Computed values

Task: estimate the vdW-DF3-opt2 result for TaNbNi (space group Ima2).
Answer: volume 15 Å³ per atom

Q: What does CHGNet 0.3.0 (machine-learned potential) give for Zr₅Ru₃ (space group P4/mmm) (-2.25% uniaxial strain along [110])?
A: The lowest optical phonon at the zone centre (negative if imaginary) is 28.15 cm⁻¹.

Q: What does r²SCAN+D3(BJ) give for ZnPS₃ (space group C2/m)?
A: The formation energy is -0.6 eV per atom.

Task: estimate the WC result for MgTe (space group Fm-3m) (remark: doubtful: it includes the strain energy of another functional's geometry).
Answer: energy relative to the zinc blende structure -8.42 meV/atom

Q: What does optB88-vdW give for Cs₂CaH₂F₂ (space group I4/mmm) (at 4 GPa)?
A: The lowest optical phonon at the zone centre (negative if imaginary) is 59.81 cm⁻¹.

Task: estimate the DFT-LDA result for AgCu₂ (space group Immm).
Answer: density of states within about 0.2 eV of the Fermi level 0.273 states/eV per atom, mean Fermi velocity 10.75 10⁵ m/s, Drude plasma energy (mean over directions) 8.647 eV and resistivity times mean free path, ρλ (mean over directions) 7.578 10⁻¹⁶ Ω m²

Q: What does HSE give for RhNiHg₂ (space group P4/mmm)?
A: The elastic constant C13 is 130.2 GPa, the elastic constant C33 is 183.8 GPa, the elastic constant C44 is 84.04 GPa, the Poisson's ratio (Hill average) is 0.341, the longitudinal speed of sound in a polycrystal is 3.870 km/s and the transverse speed of sound in a polycrystal is 1.903 km/s.

Task: estimate the HSE result for GaN (space group R3m) (at 5 GPa).
Answer: theoretical smallest direct gap 3.262 eV
In experiments on GaN (wurtzite, P63mc) at ambient pressure, the band gap is 3.4 eV (at Γ).

Q: What does GFN1-xTB (tight binding) give for β-Sn (space group I4₁/amd) (+1% uniaxial strain along [001], other dimensions held) (remark: without LO-TO splitting)?
A: The highest zone-center phonon frequency is 206 cm⁻¹.
Experiment gives unstrained Sn (beta-Sn, body-centred tetragonal, I41/amd) a highest zone-centre phonon of 125.1 cm⁻¹ (300 K, Raman scattering).

Q: What does ωB97X give for AuBC₄N₄ (space group P4̄3m)?
A: The theoretical band gap is 10.2 eV.

Q: What does r²SCAN give for La₃ScO (space group Pm3̄m)?
A: The lattice constant a is 5.129 Å, the density is 5.880 g/cm³, the mean distance to the nearest neighbour is 2.777 Å and the mean distance from O to its 6 nearest neighbours is 2.564 Å.

Task: estimate the r²SCAN result for Ga3Al2AsSb4 (space group R3m) (-1.6% uniaxial strain along [0001]).
Answer: lowest optical phonon at the zone centre (negative if imaginary) 35.44 cm⁻¹

Task: estimate the r²SCAN+rVV10 result for TiAl (space group Cm) (remark: doubtful: it includes the strain energy of another functional's geometry).
Answer: formation energy -0.3 eV per atom
Measurements on TiAl (P4/mmm) find a formation enthalpy of -17.4 kcal/mol (298 K).

Task: estimate the GGA-PBEsol result for Ba₂PtZnSb₂ (space group Amm2).
Answer: density of states within about 0.4 eV of the Fermi level 0.507 states/eV per atom and highest zone-centre vibration of the computed cell 182.5 cm⁻¹

Task: estimate the MACE-MPA-0 (machine-learned potential) result for Hf₃NbC₂N₂ (space group P4mm).
Answer: formation energy -1.3 eV per atom

Task: estimate the TPSSh result for LaFClI (space group R3m) (-0.75% biaxial strain in the (0001) plane).
Answer: theoretical smallest direct gap 3.902 eV

Q: What does r²SCAN+D3(BJ) give for V3S5Se (space group P3m1)?
A: The lowest optical phonon at the zone centre (negative if imaginary) is 28.37 cm⁻¹.

Task: estimate the GGA-PBEsol result for HfNb (space group Cmmm).
Answer: density of states within about 0.2 eV of the Fermi level 1.601 states/eV per atom, mean Fermi velocity 4.270 10⁵ m/s, shear modulus (Hill average) 35.65 GPa, Young's modulus (Hill average) 98.68 GPa, Poisson's ratio (Hill average) 0.384 and longitudinal speed of sound in a polycrystal 4.013 km/s

Task: estimate the GGA-PBEsol result for Tl₂MnCl₅Br (space group I4mm).
Answer: bulk modulus 20 GPa

Q: What does BEEF-vdW give for ZrPt4Sn (space group F-43m)?
A: The Poisson's ratio (Hill average) is 0.360, the longitudinal speed of sound in a polycrystal is 3.995 km/s, the transverse speed of sound in a polycrystal is 1.869 km/s and the elastic Debye temperature is 238.0 K.

Q: What does MEAM (force field) give for MoPt2 (space group Immm) (+1.6% biaxial strain in the (100) plane)?
A: The volume is 15 Å³ per atom.
When unstrained MoPt2 (Immm) is measured, the volume is 14.77 Å³/atom (diffraction).

Q: What does PET-OMAD-S+D3(BJ) (machine-learned potential) give for BeTe (space group P3̄m1)?
A: The volume is 21 Å³ per atom.

Q: What does HSE give for NiAl2 (space group P-62m)?
A: The theoretical band gap is 0.0 eV.

Q: What does r²SCAN+rVV10 give for MgHfNi₂ (space group Immm)?
A: The volume is 14 Å³ per atom.

Task: estimate the GGA-PBEsol result for ε-Au₃In (-3% uniaxial strain along [001]) (remark: doubtful).
Answer: energy relative to the unstrained cell 3.941 meV/atom

Q: What does GGA-PBEsol give for CaNbO3 (space group Imma)?
A: The bulk modulus is 181 GPa.

Q: What does HISS give for ordered Ge₀.₂Si₀.₈C (space group R3m) (on the lattice of SnSi4C5)?
A: The theoretical smallest direct gap is 4.251 eV.

Task: estimate the GGA-PBEsol result for Ta (space group Im3̄m) (+2.25% shear strain between [110] and [001]).
Answer: theoretical band gap 0.0 eV
Experiment gives unstrained Ta (Im-3m) a band gap of 0 eV (a metal, no gap).

Task: estimate the HSE result for ordered Ga₀.₅In₀.₅P₀.₅Sb₀.₅ (space group I2₁2₁2₁).
Answer: volume 27 Å³ per atom

Task: estimate the GGA-PBEsol result for Nb₂Co₃Pd (space group C2) (remark: doubtful: the cell and its end members may not have kept one structure).
Answer: energy of mixing from NbPd2 and NbCo2 in the Immm structure 67.54 meV/atom

Task: estimate the GGA-PBEsol result for Ag2In2S3Se (space group C2).
Answer: bulk modulus 60 GPa

Q: What does PET-MAD-S 1.6 (machine-learned potential) give for Ge (space group I4/mmm)?
A: The volume is 24 Å³ per atom.
As measured, Ge (Fd-3m) has a volume of 22.63 Å³/atom (diffraction).